Computed values

DFT-PBE predicts that SnGeO4 (F-43m) has a theoretical band gap of 1.83 eV.

DFT-PBE predicts that Ta3WC4 (#12) (+3% biaxial strain parallel to (001)) has a theoretical band gap of 0.00 eV.

DFT-PBEsol predicts that Ti2Si3C5 (#156) (+1.6% axial strain in the [1-100] direction) has a theoretical band gap of 0.96 eV.

DFT-PBEsol gives NiAs-type MoN (P63/mmc) (+3% uniaxial strain along [11-20]) a theoretical band gap of 0.00 eV. Experiment gives unstrained MoN (P63mc) a band gap of 0 eV (a metal, no gap).

DFT-PBE predicts that RuNiGeSi (P4mm) has a theoretical band gap of 0.00 eV.

LDA (VWN) gives face-centered cubic Pt a theoretical band gap of 0.00 eV. As measured, it has a band gap of 0 eV (a metal, no gap).

DFT (LDA) gives ScBP2 (#8) a theoretical band gap of 0.00 eV.

GW (G₀W₀@PBE) predicts that SnSi3C4 (#156) ((0001)-plane biaxial strain: +3%, cell clamped out of plane) has a theoretical band gap of 1.99 eV.

HSEsol predicts that wurtzite CdS (P63mc) has a theoretical band gap of 2.01 eV. When it is measured, the band gap is 2.4 eV (bulk).

HSE03 gives Ca2GeO4 (P63mc) a theoretical band gap of 4.23 eV.

DFT-PBE gives zinc-blende AlP (F-43m) (+1% biaxial strain in the (111) plane) a theoretical band gap of 1.53 eV. Measurements on unstrained AlP (zincblende, F-43m) find a band gap of 2.45 eV (298 K, indirect).

DFT-r2SCAN predicts that In3GaTe2Se2 (#156) has a theoretical band gap of 0.54 eV.

DFT (LDA) predicts that SrAl2TiO6 (#123) has a theoretical band gap of 0.35 eV.

DFT-PBE gives HfTiIr2Si4 (#6) (at 1.5 gigapascals) a theoretical band gap of 0.00 eV.

DFT (LDA) predicts that SnSi4Ge5 (#119) (-1% axial strain in the [110] direction) has a theoretical band gap of 0.18 eV.

DFT-PBE predicts that In2PAs (#115) has a theoretical band gap of 0.31 eV.

GW (G₀W₀@PBE) predicts that PbTiO3 (Amm2) has a theoretical band gap of 3.41 eV.

B3LYP gives CdHgBr2I2 (#115) (+1% axial strain in the [110] direction) a theoretical band gap of 2.45 eV.

PBE0 predicts that w-BN has a theoretical band gap of 7.33 eV. In the lab, BN (hexagonal, P63/mmc) shows a band gap of 5.9 eV.

DFT-PBEsol predicts that TiSiO4 (#186) (-0.5% biaxial strain parallel to (0001)) has a theoretical band gap of 4.11 eV.

DFT-PBEsol predicts that SnAsF (#216) (at 6 gigapascals) has a theoretical band gap of 0.00 eV.

GW (G₀W₀@PBE) predicts that BaPbSn2O6 (#38) (+1% biaxial strain parallel to (001)) has a theoretical band gap of 2.14 eV.

HSE06@PBE gives Zn2SSe (Cm) (-1% biaxial strain in the (100) plane) a theoretical band gap of 2.79 eV.

WC predicts that CdGa2GeN4 (#82) (+0.75% biaxial strain parallel to (001)) has a theoretical band gap of 0.93 eV.